1. Sc2InAlN4 (R3m): DFT (PBEsol) (remark: without LO-TO splitting) highest optical phonon frequency at Γ 675 cm^-1
2. tetragonal LaCr$_2$Si$_2$C (P4/mmm, no. 123), uniaxial strain ∥ [001]: +0.5%: DFT (r2SCAN) density of states within about 0.2 eV of the Fermi energy 0.569 states/eV per atom, strain energy 0.295 meV atom⁻¹, uniaxial stress (tension positive) 1.239 GPa
3. cubic HfPtCuZn (F-43m, no. 216), constrained to the TaPtCuZn lattice: hybrid DFT (HSE06) (remark: without LO-TO splitting) highest optical phonon frequency at Γ 187 cm^-1
4. Ca2PCl (R-3m): DFT (PBEsol) θ$_D$^el 352.0 K
5. trigonal ordered Ga$_{1.5}$Al$_{0.5}$NP (P3m1, no. 156), uniaxial strain ∥ [11-20]: +1.5%: MS-PBEl density of states within about 0.2 eV of the Fermi energy 0.068 states/eV per atom
6. half-Heusler HfCoBi: DFT (LDA) ΔH$_f$ -0.48 eV atom⁻¹
7. rhombohedral ordered In$_{0.5}$Ga$_{0.5}$YN$_2$ (R3m, no. 160): DFT (PBEsol) calculated E$_g$ (direct) 0.816 eV
8. chalcopyrite BeGeN$_2$, +2.4% (001) biaxial strain: hybrid DFT (HSE06) calculated E$_g$ 4.23 eV; vs lab value: unstrained BeGeN2 (Pmc21): band gap 4.9 eV (powder, diffuse reflectance)
9. monoclinic Sc$_2$AlN$_3$ (C2/m, no. 12), +1.5% shear, axes [010] and [100]: DFT (PBEsol) (remark: without LO-TO splitting) highest optical phonon frequency at Γ 737 cm^-1
10. monoclinic ordered Cs$_{0.5}$Rb$_{0.5}$KAuSb (Pm, no. 6): MACE-MPA-0 (machine-learned potential) average volume per atom 38.1 Å^3/atom
11. tetragonal Ag$_2$HgSnS$_4$ (I-42m, no. 121): LAK (remark: doubtful: it includes the strain energy of another functional's geometry) ΔH$_f$ -0.35 eV atom⁻¹
12. B4N2PAs (R3m), -0.5% uniaxial strain along [0001]: DFT (r2SCAN) average volume per atom 9.2 Å^3/atom
13. AlInWO6 (P312, No. 149), (10-10) biaxial strain, ε = +2%: DFT (PBEsol) strain energy 10.23 meV atom⁻¹, average in-plane stress (tensile positive) 7.627 GPa
14. hexagonal Pt$_3$Ni$_3$Ge$_2$Si (P-62m, no. 189): DFT (r2SCAN) 300 K lattice-scattering resistivity in the basal plane 25.13 uOhm cm, e-ph resistivity at 300 K (I ∥ c) 20.80 uOhm cm, electron-phonon coupling strength λ 0.298, electronic MFP λ$_e$ (T = 300 K) 8.693 nm
15. cubic strontium hexafluorogermanate (SrGeF$_6$) (Fm-3m, no. 225): hybrid DFT (HSE06) ΔH$_f$ -3.22 eV atom⁻¹
16. monoclinic CuHg$_2$GaTe$_2$S$_2$ (C2, no. 5): hybrid DFT (HSE06) hole conductivity effective mass (directional harmonic mean) 0.222 m₀, excess enthalpy over a mechanical mixture of I-42m CuHg$_2$GaTe$_4$ and I-42m CuHg$_2$GaS$_4$ 23.94 meV atom⁻¹
17. tetragonal CaRh$_2$P$_2$ (I4/mmm, no. 139): DFT (LDA) average volume per atom 15.0 Å^3/atom
18. orthorhombic ScMoB$_2$ (Amm2, no. 38): r2SCAN+D3(BJ) density of states within about 0.2 eV of the Fermi energy 0.349 states/eV per atom, mean Fermi velocity ⟨v$_F$⟩ 4.639 10⁵ m/s, direction-averaged ω$_p$ 4.523 eV, (ρλ)_avg over directions 12.63 10⁻¹⁶ Ω m²
19. tetragonal TaRh (P4/mmm, no. 123), constrained to the VRh lattice: r2SCAN+SOC calculated E$_g$ 0.00 eV; vs lab value: unstrained TaRh (phase not stated): band gap 0 eV (a metal, no gap)
20. tetragonal Al$_5$P$_2$AsN$_2$ (I-4m2, no. 119): mBEEF ΔH$_f$ -0.83 eV atom⁻¹
21. monoclinic La$_3$NOSe$_2$ (C2/m, no. 12): SevenNet-0 (machine-learned potential) average volume per atom 24.1 Å^3/atom
22. InHCl (I4/mmm), at 6 GPa: hybrid DFT (HSE06) (remark: doubtful: two programs disagree under PBEsol) average volume per atom 19.1 Å^3/atom
23. orthorhombic gallium tantalate (GaTaO$_4$) (Cmmm, no. 65): DFT (PBEsol) (remark: without LO-TO splitting) highest optical phonon frequency at Γ 818 cm^-1
24. MgSc3Cu2 (P4/mmm), on the lattice of MgSc3Ru2: HISS+SOC density of states within about 0.2 eV of the Fermi energy 0.454 states/eV per atom
25. TiNbWN3 (P-6): MS-B86bl average volume per atom 10.2 Å^3/atom
26. orthorhombic ordered HgSe$_{0.5}$Te$_{0.5}$ (Pmmn, no. 59): DFT (r2SCAN) (remark: doubtful) density of states within about 0.2 eV of the Fermi energy 0.474 states/eV per atom
27. BaSrIn4O8 (Pm): HISS+SOC average volume per atom 14.9 Å^3/atom
28. tetragonal Nb$_2$IrPt$_5$ (I4/mmm, no. 139): AM05 ΔH$_f$ -0.53 eV atom⁻¹
29. tetragonal Nb$_5$Mo$_3$ (P4/mmm, no. 123), (100) biaxial strain, ε$_∥$ = +2%, ε$_⊥$ = 0: OFR2 calculated E$_g$ 0.00 eV
30. tetragonal ordered La$_2$Si$_{0.5}$Ge$_{0.5}$S (I-4m2, no. 119): DFT (PBEsol) (remark: doubtful) 300 K lattice-scattering resistivity in the basal plane 85.19 uOhm cm, e-ph resistivity at 300 K (I ∥ c) 91.08 uOhm cm, electron-phonon coupling strength λ 0.160, electronic MFP λ$_e$ (T = 300 K) 7.830 nm
31. orthorhombic Cs$_4$PdPtH$_4$ (Cmmm, no. 65): mBEEF average volume per atom 28.9 Å^3/atom
32. cubic SrHe$_2$TiF$_6$ (Fm-3m, no. 225): HSE06+BSE binding energy E$_{bind}$ of the lowest momentum-direct exciton 3.897 eV, optical gap (lowest bright exciton) 4.534 eV, refractive index n at 589 nm with electron-hole interaction 1.532